CsCl-type LuMg: theory against experiment

Volume. Calculations give 24.58 Å³/atom with PET-OMAD-S (machine-learned potential), 25.69 Å³/atom with r2SCAN meta-GGA, 25.88 Å³/atom with PET-OMat-S (machine-learned potential), 23.62 Å³/atom with DFT-LDA, 25.97 Å³/atom with CHGNet 0.3.0 (machine-learned potential), 25.49 Å³/atom with PET-MAD-S 1.6 (machine-learned potential), 26.01 Å³/atom with MACE-MPA-0 (machine-learned potential), 25.01 Å³/atom with vdW-DF-cx, 24.9 Å³/atom with DFT (PBEsol), 24.71 Å³/atom with WC, 25.83 Å³/atom with DFT (PBE), 24.62 Å³/atom with PBE+D3(BJ) and 25.02 Å³/atom with optB88-vdW. In the lab it is 25.33 Å³/atom (diffraction) and 25.89 Å³/atom (diffraction).

Lattice constant a. Calculations give 3.725 Å with DFT (PBE), 3.718 Å with r2SCAN meta-GGA and 3.679 Å with DFT (PBEsol). Measurements give 3.727 Å (diffraction) and 3.7 Å (diffraction).